1. Li3NaSiO4 (I41/a): r2SCAN volume 10 Å³/atom; vs experiment: volume = 10.20 Å³/atom (293 K, diffraction)
2. Hg2MoO4·H2O (P1): r2SCAN net moment 0.0 μB/atom
3. NaSnS2 (R-3m): r2SCAN, for the best-conducting or the mean polarisation photon energy at which transitions between bands give an ε2 of 1 for the best-conducting or the mean polarisation 2.27 eV, energy of the lowest plasmon for the best-conducting or the mean polarisation 1.22 eV
4. HfN (P63/mmc): r2SCAN+rVV10 volume 12 Å³/atom; vs experiment: HfN (Fm-3m): volume = 11.53 Å³/atom (diffraction)
5. InCdCl3 (Pnma): HSE06+D3 computed least direct gap 3.58 eV, density 3.91 g/cm³, energy above competing phases -24 meV/atom
6. α-NaFeO2-type HfSrN2: r2SCAN+rVV10 density-of-states mass of the electrons 0.76 mₑ, electron mass in the lightest direction 0.27 mₑ, electron mass in the heaviest direction 0.29 mₑ, electrons' distance to the next band at their edge 4.86 eV, density-of-states mass of the holes 0.93 mₑ, hole mass in the lightest direction 0.43 mₑ
7. Ba2BiTaO6 (R-3): r2SCAN density-of-states mass of the electrons 1.31 mₑ, electron mass in the lightest direction 0.53 mₑ, electron mass in the heaviest direction 0.58 mₑ, electrons' distance to the next band at their edge 0.42 eV, density-of-states mass of the holes 0.72 mₑ, hole mass in the lightest direction 0.41 mₑ
8. InCoNa2H6 (Fm-3m): r2SCAN energy of formation -0.1 eV/atom
9. MgSe2O5 (Pbcn): r2SCAN+rVV10 computed band gap 3.5 eV
10. CaSbS2Br (Pnma): r2SCAN energy of formation -1.3 eV/atom
11. rhombohedral TiBaO3, temperature: 300, bands: hse06, carriers: holes, doping: 19: r2SCAN's bands fitted to HSE06's (with spin-orbit coupling) band gap of the bands used, in HSE06 with spin-orbit coupling 4.09 eV
12. Li2Sb (Fm-3m): r2SCAN net moment 0.0 μB/atom
13. TlBa2Br3F2 (I4/mmm): HSE06 computed band gap 3.2 eV
14. PaCoSr2O6 (R-3), temperature: 300: Boltzmann equation in PET-MAD, on a structure that the potential relaxed and DFT didn't share of the lattice thermal conductivity that is tunnelling between modes at 300 K by the Boltzmann equation in a learned potential 10 %, share of the heat-carrying phonons' scattering that is by four-phonon collisions at 300 K by the Boltzmann equation in a learned potential 10 %, free path beyond which half of the heat is carried at 300 K by the Boltzmann equation in a learned potential 7.1 nm
15. RbInBr2 (P4/mmm): r2SCAN+rVV10 net moment 0.0 μB/atom
16. TlLa3N (Pm-3m), temperature: 1200: PET-MAD, by classical dynamics mean linear thermal expansion from 300 K to 1200 K in dynamics under a universal potential 13.0 10⁻⁶/K
17. NaOH (P4/nmm): r2SCAN+rVV10 net moment 0.0 μB/atom
18. defect chalcopyrite In2CdTe4: r2SCAN+rVV10 bulk modulus 28 GPa, shear modulus 15 GPa, Young's modulus 38 GPa
19. PdYPb2O6 (Cmmm): r2SCAN energy of formation -1.6 eV/atom
20. SbTeBr (Pnma): HSE06 computed band gap 1.5 eV
21. SrCa2C3S (P21): BEEF-vdW, an upper bound depth of the polar well 3.6 meV per atom, barrier to reversing the polarisation 3.6 meV per atom
22. Zr5As3P (P63/mcm): r2SCAN energy of formation -1.2 eV/atom
23. Co2BaO4 (P21/m), temperature: 300: r2SCAN+U free path beyond which half of the heat is carried at 300 K by the Boltzmann equation in r2SCAN+U 29.8 nm
24. Ti2HgSi2N5 (P-3m1): r2SCAN+rVV10, from the optical spectrum plasma energy of the free electrons 4.15 eV